Simulation summary

Formula; Space group; Case; Method; Calculated band gap [eV]; experiment
GaAl3N4; Cm; Cm order; HSE06@PBE; 4.89; GaAl3N4 (alloy, P63mc): band gap = 5.2 eV (film, doped, 295 K, photoluminescence)
ordered Ba0.5Ca0.5TiO3; Fm-3m, #225; -; PBEsol; 1.82; -
Nb3W; P4/mmm, #123; using the WMo3 cell parameters; PW91; 0.00; -
SnSe2; I-42d, #122; -; r2SCAN; 1.44; SnSe2 (P-3m1): band gap = 1.0 eV
WMoTe4; P-6m2; -3% biaxial strain in the (0001) plane; HSE06@PBE; 0.99; -
GaAlN2; P3m1; +0.5% biaxial strain in the (0001) plane; PBE; 2.76; -
ordered Ga0.5Al0.5Sb; Cm, #8; [100], [010] shear strain component = +2.25%; HSE06@PBE; 1.00; -
rhombohedral Al4C3; -; -; HSE06; 2.19; band gap = 2.3 eV (single crystal, optical absorption)
ZrSiC2; P63mc, #186; -; PBE; 0.87; -
AlIn2P3; P3m1, #156; (11-20) biaxial strain, ε = +1%; LDA; 0.69; -
VOBr; -; sheet; HSE06; 2.44; -
RbI; Pm-3m, #221; using the CsI cell parameters; HSEsol; 3.94; unstrained RbI (Fm-3m): band gap = 6.37 eV
MgCdGe2P4; I-4; +2.4% biaxial strain in the (001) plane, other dimensions held; PBEsol; 0.98; -
GaMg2AgSe4; Pmn21, #31; -; HSE06@PBE; 2.51; -
NaCl-type CuO; -; -; PBE+D3(BJ); 0.00; -
hexagonal CdTe; P63mc, #186; -; HSE06@PBE; 1.60; CdTe (P63mc): band gap = 1.47 eV (film, UV-Vis absorption)
BiLi5O; F-43m, #216; under an applied pressure of 4 GPa; HSE06@PBE; 1.18; -
AlInYN3; P-3m1, #164; P-3m1 ordering, 0% unlike pairs; PBE; 0.90; -
Ti3LaSi4; Pm, #6; (010) biaxial strain, ε = -3.6%; revTPSS; 0.00; -
Sr2MoO4; I4/mmm; on the lattice of Sr2MnO4; PBEsol; 0.00; unstrained Sr2MoO4 (I4/mmm): band gap = 0 eV (a metal, no gap)
MgKCsSe2; P-4m2, #115; under an applied pressure of 3 GPa; r2SCAN; 2.27; -
ordered Ge0.25Si0.75O2; P3m1, #156; -; WC; 4.81; -
In5As3Sb2; R3m; on the lattice of Ga5As3Sb2; PBE; 0.00; InAs0.6Sb0.4 (random alloy without CuPt ordering, F-43m): band gap = 0.12 eV (film, 13 K, photoluminescence)
In2Ga2S3Se; P3m1; +1% biaxial strain in the (0001) plane; HSE06@PBE; 1.39; -